Computed values

DFT-PBEsol predicts that the tantalum boride Ta3B4 (Immm) has an a-axis length of 3.1236 angstrom, a length of lattice vector b of 3.2699 angstrom and a lattice constant c of 13.9669 angstrom. Measurements on Ta3B4 (Immm) find a = 3.133 Å (on the paper's own axes). DFT (r2SCAN) predicts that layered hexagonal (held flat) AlN with Zn on 16.7% of the cation sites and Hf on 16.7% of the cation sites (clamped to the wurtzite phase's (0001) plane at +2% biaxial strain, one quasi-random Al32Zn8Hf8N48 cell) (remark: not checked against measurements) has an a-axis lattice parameter of 3.283 angstrom and a c of 4.512 angstrom. hybrid DFT (HSE06) gives ZnO (wurtzite), Y content 4.17% of cation sites, compensating cation vacancies 2.08% of cation sites (stress-free, one quasi-random Zn45Y2O48 cell) (remark: not checked against measurements) an a-axis lattice parameter of 3.268 angstrom and a c of 5.208 angstrom. DFT (r2SCAN) predicts that AlN with dual cation substitution by Mg (16.7%) and Si (16.7%) in the layered-hexagonal (h-BN-type) phase, layers held planar (clamped to the wurtzite phase's (0001) plane at 0% biaxial strain, one quasi-random Al32Mg8Si8N48 cell) (remark: not checked against measurements) has an a-axis lattice parameter of 3.120 angstrom and a c of 4.467 angstrom. optB88-vdW gives antimony telluride (R-3m) (tetradymite structure) an a-axis length of 4.349 angstrom and a lattice constant c of 30.834 angstrom. DFT (LDA) gives vacancy-compensated Ho-doped Pca2₁ HfO2, Ho on 6.25% of cation sites and vacancies on 1.56% of O sites (stress-free, one quasi-random Hf30Ho2O63 cell) (remark: not checked against measurements) an a-axis lattice parameter of 5.194 angstrom, a unit-cell dimension along the b axis of 4.992 angstrom and a c of 5.025 angstrom. DFT (r2SCAN) predicts that polar orthorhombic (Pca21) ZrO2 with Y on 12.5% of the cation sites and compensating vacancies on 3.12% of the O sites ((001) film at 0% biaxial strain, one quasi-random Zr28Y4O62 cell) (remark: not checked against measurements; a more distorted form of the stress-free polar phase is lower) has an a-axis lattice parameter of 5.298 angstrom, a unit-cell dimension along the b axis of 5.112 angstrom and a c of 5.166 angstrom. DFT-PBEsol predicts that magnesium and tungsten co-doped GaN, rocksalt phase, at 12.5% and 4.17% of the cation sites, respectively (stress-free, one quasi-random Ga40Mg6W2N48 cell) (remark: not checked against measurements) has an a-axis lattice parameter of 4.250 angstrom. DFT-PBEsol predicts that the polar Pca2₁ phase of Hf0.5Zr0.5O2 with 9.38 cat.% La and 9.38 cat.% V (stress-free, one quasi-random Hf13Zr13La3V3O64 cell) (remark: not checked against measurements; the polar phase is strongly distorted) has an a-axis lattice parameter of 5.370 angstrom, a unit-cell dimension along the b axis of 5.063 angstrom and a c of 5.107 angstrom. r2SCAN+rVV10 predicts that polar orthorhombic (Pca21) HfO2 with C on 3.12% of the anion sites and compensating vacancies on 3.12% of the O sites (stress-free, Hf32C2O60 cell) (remark: not checked against measurements) has an a-axis lattice parameter of 5.225 angstrom, a unit-cell dimension along the b axis of 4.987 angstrom and a c of 5.076 angstrom. DFT-PBEsol gives Ta/N co-doped SrZrO3 perovskite (1 Ta replacing Zr and 1 N replacing O per 8 f.u.) (lowest arrangement found, stress-free, space group P1, pseudocubic axes a ≤ b ≤ c) (remark: not checked against measurements) a cell length a of 4.065 angstrom, a length of lattice vector b of 4.074 angstrom, a lattice constant c of 4.105 angstrom, a formula unit volume Vfu of 67.99 Å^3, a mean angle subtended at a shared anion by adjacent octahedral cations of 156.1 deg and a largest deviation of α, β or γ from 90° of 0.4 deg.